Calculated properties

[r²SCAN+rVV10] beta-antimony tribromide: cell volume per atom = 33.2 Å³ per atom; vs observed: volume = 34.31 Å³/atom (diffraction)
[r²SCAN] Ti₃S (Cmcm): cell volume per atom = 15.0 Å³ per atom
[r²SCAN] Hf₂TcFe₃ (P6₃/mmc): K_0 = 174 GPa
[r²SCAN] Sc₃TaN₄ (Pm3̄m): K_0 = 253 GPa
[r²SCAN] Zn₃₂Ta₁₅AsO₇₂ (P3): calculated VBM–CBM gap = 3.54 eV
[r²SCAN] (011̄5) Hf₂ZnAl₃ surface (R3̄m): E_surf = 2.01 J/m^2
[r²SCAN] Ca₂Ge₃O₈ (C2/m): ρ_calc = 4.68 g/cm³, decomposition energy ΔE_d (compound minus competing phases) = 18 meV/atom, atomisation energy per atom = 5.33 eV per atom
[r²SCAN] (101̄0) Ca₇Ru₁₆VO₄₈ surface (P3̄1m): E_surf = 1.31 J/m^2
[r²SCAN+rVV10] (001) Hf₂MoO₆ surface (P2₁/c): E_surf = 1.74 J/m^2
[HSE] Sr₈Al₁₁NbO₂₄Se₂ (P4̄): calculated VBM–CBM gap = 1.91 eV
[r²SCAN] RbDyO₂ (R3̄m): ρ_calc = 6.81 g/cm³, decomposition energy ΔE_d (compound minus competing phases) = -110 meV/atom
[HSE] Ag₂CdSiS₄ (I4̄2m): calculated smallest valence-to-conduction band separation at the same k-point = 2.25 eV; vs observed: Ag2CdSiS4 (Pmn21): band gap = 2.56 eV (powder, diffuse reflectance)